Computed values

At the MACE-MPA-0 (machine-learned potential) level, lead at the niobium position in cubic Laves phase NbCo₂ (1 of 8 replaced) shows a substitution energy of 1.72 eV. At the DFT (LDA) level, sodium at the germanium position in rhombohedral GeTe (1 of 16 replaced) (remark: doubtful: it includes the strain energy of another functional's geometry) shows a substitution energy of -1.00 eV. According to DFT-HSE06, the (100) surface of HfNb2VC4 in I4/mmm (4.4 Å film) has a density of states N(E) averaged over approximately EF ± 0.2 eV of 0.302 states/eV per atom. According to DFT-HSE06, lead at the sodium position in CsRbNa₂Se₂ in No. 99 (1 of 8 replaced) has a theoretical largest gap near EF of 1.338 eV, a theoretical energy gap between occupied and unoccupied states of 0.820 eV, a net spin magnetic moment per cell of 1 μ_B and a maximum spin magnetic moment on a single atom of 0.249 μ_B. At the PET-MAD-S 1.6+D3(BJ) (machine-learned potential) level, AsP₅ in No. 8 shows a G_Hill of 19.40 GPa, a VRH Young's modulus of 45.98 GPa and a Poisson's ratio (Voigt–Reuss–Hill average) of 0.185. At the DFT-HSE06 level, a neutral scandium antisite on the rhodium site in YScRhNi in No. 216 (pure-element reservoirs, 32-atom supercell) (remark: doubtful: it includes the strain energy of another functional's geometry) shows a formation energy E_f of 3.33 eV. According to SG4, the (11-20) surface of SrLaCu2Sb2 in P-3m1 (8.8 Å film) has a density of states N(E) averaged over approximately EF ± 0.2 eV of 0.369 states/eV per atom. At the PET-OMAD-S+D3(BJ) (machine-learned potential) level, BaGaAlSeS₃ in No. 39 shows a compression modulus of 37 GPa. At the DFT-HSE06 level, Li₆AsSb(11-20) surface in No. 187 (11.2 Å thick layer) shows a theoretical minimum direct band gap of 1.328 eV. According to DFT-r2SCAN, Nb₂Ir₂In in No. 127 has a lattice parameter a of 7.707 angstrom, a length of lattice vector c of 2.940 angstrom, a density of 13.03 g cm⁻³, a mean distance to the closest neighbouring atom of 2.744 angstrom and a shortest nearest-neighbor distance of 2.694 angstrom. At the HISS level, gallium at the aluminum position in MgLa₃Al₂ in No. 123 (1 of 8 replaced) shows a density of states N(E) averaged over approximately EF ± 0.4 eV of 0.522 states/eV per atom. According to MGGAC, silicon at the oxygen position (site 3 of 4) in post-titanite CaGe₂O₅ (1 of 20 replaced) has a theoretical largest gap near EF of 2.244 eV and a theoretical energy gap between occupied and unoccupied states of 2.244 eV. At the WC level, Sr₃SSe₂ in No. 71 (remark: without LO-TO splitting) shows a highest Γ-point phonon frequency of 203 1/cm. According to DFT-r2SCAN, fluorine at the oxygen position (site 1 of 4) in Mg₃ZnO₄ in No. 129 (F doping level: 6.25%) has a lattice parameter a of 3.002 angstrom, a length of lattice vector c of 17.17 angstrom, an average nearest-neighbor distance at the 6-coordinate dopant site of 2.208 angstrom and an atomic volume change ΔΩ/Ω0 of 2.767 %. At the DFT-PBEsol level, a neutral C interstitial in Nb5Ga2Sb in I4/mcm (32-atom cell, from the pure elements) shows a formation energy E_f of 0.39 eV. According to DFT-PBEsol, Na₃LaCl₆ in No. 148 has a lowest Γ-point phonon frequency excluding acoustic modes (imaginary reported as negative) of 67.94 1/cm. At the DFT-HSE06 level, PdCo₃SiGe₃(0 1 0) surface in No. 8 (3.6 Å thick layer) (remark: doubtful: it includes the strain energy of another functional's geometry) shows an E_surf of 1.46 J m⁻². According to DFT-HSE06, Sc₅CuSe₈ in No. 216 has an E_form of -1.75 eV per atom. At the DFT-HSE06 level, chlorine at the tellurium position (next to 2 Cd and 2 Mg) in Mg₃CdTe₄ in No. 115 (1 of 16 replaced) shows a theoretical largest gap near EF of 2.121 eV and a theoretical energy gap between occupied and unoccupied states of 0.000 eV. In experiments on Mg3CdTe4 (alloy, F-43m), the band gap is 2.8 eV (film). At the DFT-PBEsol level, HoRu₂Ge₂ in No. 139 shows a V/N of 17.4 A^3/atom. At the DFT-HSE06 level, a neutral palladium monovacancy (site 1 of 4) in ZrPd₉Sb₂ in No. 123 (pure-element reservoirs, 24-atom supercell) (remark: doubtful: it includes the strain energy of another functional's geometry) shows a formation energy E_f of 2.32 eV. According to r2SCAN+D3(BJ), a sheet of NbMoS3Se in Cm (1 layer) has a net magnetization of 0.00 Bohr magnetons per atom. According to r2SCAN+D3(BJ), carbon at the nitrogen position (site 4 of 4) in Mg₂SnSiN₄ in No. 4 (1 of 16 replaced) has a substitution energy of 3.73 eV. According to DFT-HSE06, Ir₃Pt(11-20) surface in No. 166 (8.2 Å thick layer) has a density of states N(E) averaged over approximately EF ± 0.2 eV of 0.856 states/eV per atom.